Within LDA, NiAs-type NiTe in P63/mmc is found to have a formation energy of -0.07 eV per atom. When it is measured, the formation enthalpy is -8.52 kcal/mol (NiAs type, 298 K). Within RPBE, ZrTiO<sub>4</sub> in P-4m2 (remark: doubtful) is found to have a hole conductivity effective mass (directional harmonic mean) of 1.587 m₀. Within GGA-PBE, TiNiGe<sub>2</sub> in Pmn2<sub>1</sub> (uniaxial strain ε = -0.75% along [100]) is found to have an average volume per atom of 15.1 Å³/atom. Within GGA-PBEsol, β-NaS ((11-20) plane strained biaxially by -1.5%) is found to have a strain perpendicular to the (11-20) plane of 0.989 %. ZnSnO<sub>3</sub> in R3c ((0001) plane strained biaxially by +3%) was studied in r²SCAN (remark: doubtful), where its hole conductivity effective mass (directional harmonic mean) equals 3.626 m₀. CsAu in Pm-3m was studied in GGA-PBEsol (remark: without LO-TO splitting), where its top zone-centre optical mode equals 60 1/cm. Within HSE, an isolated sheet of MnNiCl<sub>4</sub> is found to have a net magnetization of 1.17 μB/atom. Pt<sub>6</sub>SnGeSi in P-6 was studied in GGA-PBE, where its formation energy equals -0.42 eV per atom. Within r²SCAN, SnSi<sub>5</sub> in Imm2 is found to have a theoretical band gap of 0.49 eV. Within MACE-MPA-0 (machine-learned potential), NbP in I41md (-0.5% biaxial strain in the (001) plane) (remark: without LO-TO splitting) is found to have a top zone-centre optical mode of 284 1/cm. When unstrained NbP (I41md) is measured, the highest zone-centre phonon is 391 cm⁻¹ (single crystal, Raman at room temperature). GeSi<sub>2</sub>O<sub>6</sub> in C2 ((100) plane strained biaxially by +1%) was studied in GGA-PBE, where its electron effective mass equals 0.55 m₀. HfTaGe<sub>2</sub> in P4/mmm was studied in r²SCAN, where its K<sub>0</sub> equals 143 GPa. SnSiSe4 in C2 (+1% biaxial strain in the (001) plane, other dimensions held) was studied in GGA-PBEsol, where its strain-induced change in total energy equals 0.954 meV/atom and its average in-plane stress (tensile positive) equals 0.522 GPa. An isolated sheet of SnGa<sub>2</sub>Te<sub>4</sub> was studied in PET-OMat-S (machine-learned potential), where its minimum optical phonon frequency ω<sub>min</sub> at the Γ point (imaginary modes negative) equals -32.91 1/cm. Within GGA-PBE, Sc<sub>4</sub>InAl<sub>3</sub>N<sub>8</sub> in C2/m (uniaxial strain ε = +1% along [100]) is found to have an average volume per atom of 10.6 Å³/atom. Within GGA-PBEsol, AgCuGa<sub>2</sub>O<sub>4</sub> in P-6m2 is found to have an average volume per atom of 11.4 Å³/atom. Au<sub>10</sub>InBi in C2 was studied in GGA-PBEsol, where its near-Fermi-level density of states (DOS, window half-width ≈ 0.4 eV) equals 0.296 states/eV per atom. Ag4Sn in Ccce was studied in GGA-PBE, where its theoretical band gap equals 0.00 eV. Nb2CN in P3m1 was studied in WC, where its near-Fermi-level density of states (DOS, window half-width ≈ 0.2 eV) equals 0.703 states/eV per atom and its mean magnitude of the group velocity on the Fermi surface equals 3.301 10⁵ m/s. Within GGA-PBEsol, Cd<sub>2</sub>Re<sub>2</sub>O<sub>7</sub> in Fd-3m is found to have a net magnetization of 0.08 μB/atom. Within HSE06@PBE, Cd6S5Se in Cm (+1% biaxial strain in the (001) plane) is found to have a theoretical min. direct gap of 1.905 eV. AgCu2Al in F-43m was studied in MACE-MPA-0 (machine-learned potential) (remark: without LO-TO splitting), where its top zone-centre optical mode equals 247 1/cm. Within GGA-PBEsol, Pd2GeSi in Pmc21 (+2% uniaxial strain along [001]) is found to have a maximum first-shell bond length around palladium of 2.972 angstrom and an average lateral strain of -0.810 %. PbSi<sub>5</sub>N<sub>8</sub> in F-43m was studied in GGA-PBEsol, where its theoretical band gap equals 2.27 eV. Within GGA-PBE, PbPN3 in Amm2 is found to have a hole conductivity effective mass (directional harmonic mean) of 0.843 m₀. Within GGA-PBE, HfV<sub>2</sub>O<sub>6</sub> in P-3m1 is found to have an average nearest-neighbor distance of 2.047 angstrom, a lattice parameter along the a axis of 3.465 angstrom, a c of 8.425 angstrom and a mean bond length between the V site and its 8 nearest neighbours of 2.085 angstrom. Ge<sub>2</sub>VBiS<sub>5</sub> in P3m1 was studied in LDA, where its maximum local spin moment equals 1.935 μB. Within WC, Pb<sub>5</sub>CdTe<sub>6</sub> in C2/m (remark: doubtful: the gap is so narrow that the bands may be inverted) is found to have a hole conductivity effective mass (directional harmonic mean) of 0.191 m₀. InAu<sub>3</sub>O<sub>2</sub> in Pmma (uniaxial strain ε = +2.25% along [001]) was studied in GGA-PBEsol, where its average volume per atom equals 18.7 Å³/atom. Within GGA-PBEsol, BaSrAsCl in P4/mmm is found to have an average volume per atom of 31.6 Å³/atom. Within Stillinger-Weber (force field), Cd<sub>4</sub>S<sub>3</sub>Se in P3m1 (at a pressure of 3 GPa) is found to have an average volume per atom of 24.3 Å³/atom. Within GGA-PBE, Cu<sub>2</sub>H<sub>2</sub>OS in Pm is found to have a formation energy of -0.29 eV per atom.